{"compound": "CdSiN2", "space_group": "I-42d", "method": "r²SCAN", "hole mass in the heaviest direction [mₑ]": 1.40, "holes' distance to the next band at their edge [eV]": 0.70, "electrons' least distance to the next band, among the states near their edge [eV]": 1.44, "holes' least distance to the next band, among the states near their edge [eV]": 0.30}
{"compound": "BrHgLuSe", "space_group": "Cmcm", "method": "r2SCAN+D4", "remark": "or more", "hole mass in the heaviest direction [mₑ]": 50}
{"compound": "TlFeSe2", "space_group": "C2/m", "method": "r2SCAN+rVV10", "hole mass in the heaviest direction [mₑ]": 2.65, "holes' distance to the next band at their edge [eV]": 0.39, "electrons' least distance to the next band, among the states near their edge [eV]": 0.00, "holes' least distance to the next band, among the states near their edge [eV]": 0.14}
{"compound": "Mn3GeSeS3", "space_group": "R3m", "method": "r2SCAN+rVV10", "hole mass in the heaviest direction [mₑ]": 0.12, "holes' distance to the next band at their edge [eV]": 1.59, "electrons' least distance to the next band, among the states near their edge [eV]": 0.02, "holes' least distance to the next band, among the states near their edge [eV]": 1.50}
{"compound": "I₄NbORb", "space_group": "C2", "method": "r²SCAN", "hole mass in the heaviest direction [mₑ]": 12.46, "holes' distance to the next band at their edge [eV]": 0.34, "electrons' least distance to the next band, among the states near their edge [eV]": 0.83, "holes' least distance to the next band, among the states near their edge [eV]": 0.14, "mean hole mass within the layers in r2SCAN [mₑ]": 0.79}
{"compound": "Sr2PbSe3", "space_group": "P-3m1", "method": "r2SCAN+rVV10", "hole mass in the heaviest direction [mₑ]": 0.71, "holes' distance to the next band at their edge [eV]": 0.54, "electrons' least distance to the next band, among the states near their edge [eV]": 1.26, "holes' least distance to the next band, among the states near their edge [eV]": 0.46, "distance from the electrons' edge to the other spin's [eV]": 0.00, "distance from the holes' edge to the other spin's [eV]": 0.00}
{"compound": "NaCuO (sodium copper oxide)", "space_group": "Cmme", "method": "r²SCAN", "hole mass in the heaviest direction [mₑ]": 5.874, "holes' distance to the next band at their edge [eV]": 0.59}
{"compound": "KInTe₂ (potassium indium telluride)", "space_group": "I4̄m2", "method": "r2SCAN+rVV10", "hole mass in the heaviest direction [mₑ]": 6.11, "holes' distance to the next band at their edge [eV]": 1.36, "electrons' least distance to the next band, among the states near their edge [eV]": 1.37, "holes' least distance to the next band, among the states near their edge [eV]": 0.86}
{"compound": "CaPbBr₄ (calcium lead bromide)", "space_group": "P2₁2₁2", "method": "r²SCAN", "hole mass in the heaviest direction [mₑ]": 3.34, "density-of-states mass of the holes [mₑ]": 2.13, "holes' distance to the next band at their edge [eV]": 0.33, "holes' least distance to the next band, among the states near their edge [eV]": 0.00}
{"compound": "AgAsBr₂Hg₂", "space_group": "I4̄2d", "method": "r2SCAN+rVV10", "hole mass in the heaviest direction [mₑ]": 1.30, "holes' distance to the next band at their edge [eV]": 0.66, "electrons' least distance to the next band, among the states near their edge [eV]": 2.78, "holes' least distance to the next band, among the states near their edge [eV]": 0.56, "distance from the electrons' edge to the other spin's [eV]": 0.00, "distance from the holes' edge to the other spin's [eV]": 0.00}
{"compound": "KLiHgS₂ (potassium lithium mercury sulfide)", "space_group": "P3m1", "method": "r²SCAN", "hole mass in the heaviest direction [mₑ]": 2.84, "holes' distance to the next band at their edge [eV]": 0.00, "least vertical distance from the electrons' band to the next, near its edge [eV]": 3.47, "holes' least distance to the next band, among the states near their edge [eV]": 0.00, "distance from the electrons' edge to the other spin's [eV]": 0.00, "distance from the holes' edge to the other spin's [eV]": 0.00}
{"compound": "AcAsO₄", "space_group": "I4₁/a", "method": "r²SCAN", "hole mass in the heaviest direction [mₑ]": 8.09, "holes' distance to the next band at their edge [eV]": 0.21, "electrons' least distance to the next band, among the states near their edge [eV]": 1.69, "holes' least distance to the next band, among the states near their edge [eV]": 0.00}
{"compound": "zinc indium selenide", "space_group": "Amm2", "method": "r²SCAN", "hole mass in the heaviest direction [mₑ]": 4.80, "density-of-states mass of the holes [mₑ]": 1.14, "holes' distance to the next band at their edge [eV]": 0.89, "holes' least distance to the next band, among the states near their edge [eV]": 0.78}
{"compound": "α-tin(II) selenide", "space_group": "Pnma", "method": "r²SCAN", "hole mass in the heaviest direction [mₑ]": 0.69, "holes' distance to the next band at their edge [eV]": 0.41, "electrons' least distance to the next band, among the states near their edge [eV]": 0.58, "holes' least distance to the next band, among the states near their edge [eV]": 0.05, "mean electron mass within the layers in r2SCAN [mₑ]": 0.18, "measured": "hole mass = 0.2 m_e (orthorhombic Pnma (layered, black-phosphorus-like), Shubnikov-de Haas oscillations)"}
{"compound": "cadmium phosphorus triselenide", "space_group": "R3̄", "method": "r2SCAN+rVV10", "remark": "or more", "hole mass in the heaviest direction [mₑ]": 50}
{"compound": "AuCrS₂ (gold chromium sulfide)", "space_group": "R3̄m", "method": "r²SCAN", "hole mass in the heaviest direction [mₑ]": 0.85, "holes' distance to the next band at their edge [eV]": 0.00, "electrons' least distance to the next band, among the states near their edge [eV]": 0.54, "holes' least distance to the next band, among the states near their edge [eV]": 0.00}
{"compound": "chalcopyrite cadmium germanium arsenide", "method": "r2SCAN+rVV10", "hole mass in the heaviest direction [mₑ]": 0.35, "holes' distance to the next band at their edge [eV]": 0.24, "electrons' least distance to the next band, among the states near their edge [eV]": 1.16, "holes' least distance to the next band, among the states near their edge [eV]": 0.15, "mean mass of the heavier carrier [mₑ]": 0.17, "measured": "hole mass = 0.3 m_e (chalcopyrite, 300 K)"}
{"compound": "SrAgP (strontium silver phosphide)", "space_group": "P6₃/mmc", "method": "r²SCAN", "hole mass in the heaviest direction [mₑ]": 0.94, "holes' distance to the next band at their edge [eV]": 0.00, "electrons' least distance to the next band, among the states near their edge [eV]": 0.01, "holes' least distance to the next band, among the states near their edge [eV]": 0.00}
{"compound": "cubic BaZrO3", "space_group": "Pm-3m", "method": "r2SCAN+rVV10", "hole mass in the heaviest direction [mₑ]": 2.00, "holes' distance to the next band at their edge [eV]": 0.00, "electrons' least distance to the next band, among the states near their edge [eV]": 0.00, "holes' least distance to the next band, among the states near their edge [eV]": 0.00}
{"compound": "intermetallic Ba₂Pb", "space_group": "Pnma", "method": "r2SCAN+rVV10", "hole mass in the heaviest direction [mₑ]": 1.10, "holes' distance to the next band at their edge [eV]": 0.14, "electrons' least distance to the next band, among the states near their edge [eV]": 0.34, "holes' least distance to the next band, among the states near their edge [eV]": 0.00, "mean mass of the heavier carrier [mₑ]": 0.46, "contrast between the electrons' and the holes' directions": 1.7}
{"compound": "alpha-cristobalite silicon dioxide", "method": "r²SCAN", "hole mass in the heaviest direction [mₑ]": 2.60, "holes' distance to the next band at their edge [eV]": 0.31, "electrons' least distance to the next band, among the states near their edge [eV]": 2.96, "holes' least distance to the next band, among the states near their edge [eV]": 0.24, "distance from the electrons' edge to the other spin's [eV]": 0.00, "distance from the holes' edge to the other spin's [eV]": 0.00}
{"compound": "chalcopyrite magnesium silicon nitride", "space_group": "I4̄2d", "method": "r²SCAN", "hole mass in the heaviest direction [mₑ]": 1.92, "holes' distance to the next band at their edge [eV]": 0.66, "electrons' least distance to the next band, among the states near their edge [eV]": 0.85, "holes' least distance to the next band, among the states near their edge [eV]": 0.19}
{"compound": "RaBaSn2O6", "space_group": "P4/mmm", "method": "r²SCAN", "hole mass in the heaviest direction [mₑ]": 2.05, "holes' distance to the next band at their edge [eV]": 0.00, "electrons' least distance to the next band, among the states near their edge [eV]": 3.85, "holes' least distance to the next band, among the states near their edge [eV]": 0.00, "distance from the electrons' edge to the other spin's [eV]": 0.00, "distance from the holes' edge to the other spin's [eV]": 0.00}
{"compound": "AsCa₂I", "space_group": "R3̄m", "method": "r²SCAN", "hole mass in the heaviest direction [mₑ]": 2.49, "holes' distance to the next band at their edge [eV]": 0.00, "electrons' least distance to the next band, among the states near their edge [eV]": 1.32, "holes' least distance to the next band, among the states near their edge [eV]": 0.00}
{"compound": "tetragonal scheelite bismuth orthovanadate", "method": "r²SCAN", "hole mass in the heaviest direction [mₑ]": 1.87, "holes' distance to the next band at their edge [eV]": 0.75, "electrons' least distance to the next band, among the states near their edge [eV]": 0.34, "holes' least distance to the next band, among the states near their edge [eV]": 0.48, "distance from the electrons' edge to the other spin's [eV]": 0.00, "distance from the holes' edge to the other spin's [eV]": 0.00}
{"compound": "Lu₂InGa₃O₉ (lutetium indium gallium oxide)", "space_group": "P6₃cm", "method": "r²SCAN", "hole mass in the heaviest direction [mₑ]": 5.56, "holes' distance to the next band at their edge [eV]": 0.09, "electrons' least distance to the next band, among the states near their edge [eV]": 1.43, "holes' least distance to the next band, among the states near their edge [eV]": 0.00, "distance from the electrons' edge to the other spin's [eV]": 0.00, "distance from the holes' edge to the other spin's [eV]": 0.00}
{"compound": "K₂MnTe₂ (potassium manganese telluride)", "space_group": "Ibam", "method": "r2SCAN+rVV10", "hole mass in the heaviest direction [mₑ]": 13.21, "holes' distance to the next band at their edge [eV]": 0.11, "electrons' least distance to the next band, among the states near their edge [eV]": 0.01, "holes' least distance to the next band, among the states near their edge [eV]": 0.00}
{"compound": "lutetium oxysulfide", "space_group": "P3̄m1", "method": "r²SCAN", "hole mass in the heaviest direction [mₑ]": 7.27, "holes' distance to the next band at their edge [eV]": 0.00, "electrons' least distance to the next band, among the states near their edge [eV]": 1.48, "holes' least distance to the next band, among the states near their edge [eV]": 0.00}
{"compound": "Li₆MoN₄ (lithium molybdenum nitride)", "space_group": "P4₂/nmc", "method": "r²SCAN", "hole mass in the heaviest direction [mₑ]": 8.41, "holes' distance to the next band at their edge [eV]": 0.54, "electrons' least distance to the next band, among the states near their edge [eV]": 0.05, "holes' least distance to the next band, among the states near their edge [eV]": 0.23, "distance from the electrons' edge to the other spin's [eV]": 0.00, "distance from the holes' edge to the other spin's [eV]": 0.00}
{"compound": "NaCaIBr2", "space_group": "C2/m", "method": "r2SCAN+rVV10", "hole mass in the heaviest direction [mₑ]": 22.86, "holes' distance to the next band at their edge [eV]": 0.10, "electrons' least distance to the next band, among the states near their edge [eV]": 0.39, "holes' least distance to the next band, among the states near their edge [eV]": 0.00, "distance from the electrons' edge to the other spin's [eV]": 0.00, "distance from the holes' edge to the other spin's [eV]": 0.00}
{"compound": "Sr₃PbS₄ (strontium lead sulfide)", "space_group": "I4/mmm", "method": "r²SCAN", "hole mass in the heaviest direction [mₑ]": 21.38, "holes' distance to the next band at their edge [eV]": 1.17, "electrons' least distance to the next band, among the states near their edge [eV]": 0.08, "holes' least distance to the next band, among the states near their edge [eV]": 1.07, "distance from the electrons' edge to the other spin's [eV]": 0.00, "distance from the holes' edge to the other spin's [eV]": 0.00}
{"compound": "CuHgISe", "space_group": "Pna2₁", "method": "r2SCAN+rVV10", "hole mass in the heaviest direction [mₑ]": 2.53, "holes' distance to the next band at their edge [eV]": 0.12, "electrons' least distance to the next band, among the states near their edge [eV]": 0.83, "holes' least distance to the next band, among the states near their edge [eV]": 0.04}